First-principles data

r²SCAN gives C6 Hf5 Ta1 (C2/m) a crystal density of 12.98 g/cc, a decomposition energy (negative if stable) of -6 meV per atom, an atomisation energy per atom of 8.17 eV per atom and a DOS(EF) of 0.15 per eV per atom.
r²SCAN predicts that Co3 Cs1 O6 (C2/m) has a B0 of 73 GPa.
r²SCAN predicts that B1 Cu2 In1 Se4 (I-4) has a volume per atom of 20.6 A^3/atom.
r²SCAN gives the (320) surface plane of Be1 O2 Zn1 (Pna2_1) a surface energy σ of 1.28 J m-2.
r²SCAN+U gives Mg2Mn3O8 (P63mc) a magnetic moment of 0.69 μB per atom.
r²SCAN gives Ag1 Cu1 Ge1 Hg1 S4 (I-4) a shear modulus of 22 GPa and a Young's modulus (Y) of 59 GPa.
r²SCAN's bands fitted to HSE06's (with spin-orbit coupling) predicts that Ga2 Si1 Te1 (P-4m2) (temperature: 600, bands: hse06, carriers: electrons, doping: 19) has a band gap used in the calculation (HSE06 with spin-orbit coupling) of 0.72 eV.
r²SCAN+rVV10 gives Sr4Pt (Cmce) an enthalpy of formation of -0.44 eV per atom.
r²SCAN gives Fe2TiO5 (C2/c) a calculated bandgap energy of 1.71 eV. When Fe2TiO5 (alloy, Cmcm) is measured, the band gap is 1.81 eV (diffuse reflectance).
PBEsol gives the (310) surface plane of Si1 Ti3 (P4_2/n) a WF of 3.74 eV.
derived from Eliashberg theory (on r²SCAN's linear response, with PBEsol's spin-orbit correction) gives C3 Hf2 Nb2 (R-3m) (spin-orbit: if heavy) a thermodynamic critical magnetic field at 0 K of 0 mT.
r²SCAN+rVV10 predicts that HfZrS6 (Pm) has a B0 of 44 GPa.
HSE06 predicts that BiAsO4 (I41/a) has a calculated bandgap energy of 4.38 eV.
r²SCAN gives Hf3Ga3C (Fd-3m) a B0 of 139 GPa.
r²SCAN, harmonic predicts that Al3 C3 Ti1 (P6_3/mmc) has a minimum optical phonon frequency at q = 0 (r2SCAN, imaginary given as negative) of 122 1/cm, a max. phonon frequency at q = 0 (r2SCAN, without NAC) of 847 1/cm, a softest cell-doubling zone-boundary phonon in r2SCAN (imaginary frequencies given as negative) of -74 1/cm, a wavenumber of the largest imaginary mode at the r²SCAN level (written as negative, 0 if absent) of -74 1/cm and a max. phonon freq. (r2SCAN) of 877 1/cm.
anisotropic Eliashberg theory in r²SCAN gives K2 P3 Pd4 (I-4m2) a r2SCAN superconducting critical temperature from the anisotropic Eliashberg equations with any spin–orbit coupling (SOC) correction applied of 12.4 K.